Calculated properties

According to PBEsol, triclinic Al1 P1 S2 Se2 (P1, triclinic) has an average volume per atom of 24 Å3/atom.
At the Stillinger-Weber (force field) level, Hg3ZnS4 (P-43m) (P-43m order) shows an average volume per atom of 24 Å3/atom.
According to r2SCAN, tetragonal Lu1 Pt1 Si1 (I4_1md, tetragonal) has an average volume per atom of 19 Å3/atom.
According to WC, vacancy-ordered double perovskite Cs2PtCl6 (+1.6% [110] uniaxial strain) has an average volume per atom of 29 Å3/atom. In the lab, unstrained Cs2PtCl6 (Fm-3m) shows a volume of 29.41 Å³/atom (diffraction).
At the rVV10 level, C10H6Tl2F4N4 (C2/m) (at 4 GPa) shows an average volume per atom of 11 Å3/atom.
According to PBEsol, Au2CdGeS4 (Pmn21) (-0.8% biaxial strain in the (100) plane) has an average volume per atom of 22 Å3/atom.
According to r²SCAN+rVV10, rhombohedral As1 Cu1 Sn1 (R-3m, rhombohedral) has an average volume per atom of 20 Å3/atom.
According to PBEsol, tetragonal Cu1 Ga4 Ni5 (P4/mmm, tetragonal) has an average volume per atom of 12 Å3/atom.